First-principles data

| formula | symmetry | system | method | result | experiment |
|---|---|---|---|---|---|
| AlPSi | P3m1 | - | QSGW | calculated smallest direct gap 2.955 eV | - |
| cubic double perovskite AlO6Sr2Ta | - | - | DD-RSH-CAM | calculated smallest direct gap 6.400 eV | - |
| AlIn3Sb4 | P-4m2 | - | B1WC | calculated smallest direct gap 0.788 eV | - |
| B3N4Sc | P-4m2 | - | HSE06 | calculated smallest direct gap 2.348 eV | - |
| Cd3PbS3Te | P3m1 | - | HISS | calculated smallest direct gap 1.541 eV; directional harmonic mean hole mass ⟨1/m_h*⟩⁻¹ 0.378 m₀ | - |
| Bi2O3 | Fdd2 | - | HSE06 | calculated smallest direct gap 2.644 eV | Bi2O3 (β, tetragonal, P-421c): band gap 2.58 eV |
| wurtsalt N2ZnZr | P3m1 | +3% (0001) biaxial strain | LDA | calculated smallest direct gap 2.346 eV | - |
| Al2O4Sr | C2 | +1.5% (010) biaxial strain, out-of-plane dimension fixed | r2SCAN+D4 | calculated smallest direct gap 4.844 eV | unstrained Al2O4Sr (P21): band gap 6.5 eV |
| BeTe | P42/mnm | under an applied pressure of 4 GPa | GLLB-SC | calculated smallest direct gap 3.117 eV | BeTe (F-43m) at ambient pressure: smallest direct gap 4.1 eV (298 K) |
| Hg2Zn4S5Se | R3m | - | r2SCAN+rVV10 | calculated smallest direct gap 0.909 eV | - |
| 2H-WS2 | P63/mmc | +6.75% shear strain between [0001] and [1-100] | HSE06+D3 | calculated smallest direct gap 2.322 eV; E_strain 2.413 meV per atom; shear stress τ 0.414 GPa | unstrained WS2 (P63/mmc): smallest direct gap 2.0 eV (300 K, A exciton transition energy, exciton binding not added) |
| MgZrO3 | R-3c | - | r²SCAN | calculated smallest direct gap 4.743 eV | - |
| Al3PAs2 | I-4m2 | +2% biaxial strain in the (001) plane | HSE06 | calculated smallest direct gap 2.450 eV | - |
| Be2SeTe | I-42d | - | r2SCAN+D3(BJ) | calculated smallest direct gap 2.587 eV | - |
| O2Si | C2 | -0.8% (010) biaxial strain | PBEsol+D3(BJ) | calculated smallest direct gap 5.766 eV | unstrained O2Si (P42/mnm): optical gap 8.75 eV (single crystal, 290 K, optical absorption threshold) |
| Sr2STe | P4/mmm | on the lattice of Ba2STe | PBEsol+D3(BJ) | calculated smallest direct gap 2.072 eV | - |
| Mg2Cd4S3Se3 | P3m1 | +1% biaxial strain in the (0001) plane | PBEsol | calculated smallest direct gap 1.054 eV | - |
| Hg5S4Se | R3m | - | revPBE0 | calculated smallest direct gap 0.728 eV | - |
| Cd2HgMgS4 | I-42m | +1% (001) biaxial strain, out-of-plane dimension fixed | HSE06 | calculated smallest direct gap 2.102 eV | - |
| hexagonal diamond Si | - | sheared by +1.5% between the [1-100] and [0001] axes | SCC-DFTB (tight binding) | calculated smallest direct gap 1.235 eV | unstrained Si (Fd-3m): smallest direct gap 3.4 eV (300 K) |
| LiNa2P | P63/mmc | - | LDA (VWN) | calculated smallest direct gap 0.760 eV | - |
| Ca4AlGa3O10 | Fmm2 | - | DD-RSH-CAM | calculated smallest direct gap 6.187 eV | - |
| BeHgSe3Zn | Imm2 | - | GLLB-SC | calculated smallest direct gap 1.524 eV | - |
| K2LiNaSSe | Pmm2 | +1% (100) biaxial strain, out-of-plane dimension fixed | PBEsol | calculated smallest direct gap 2.433 eV | - |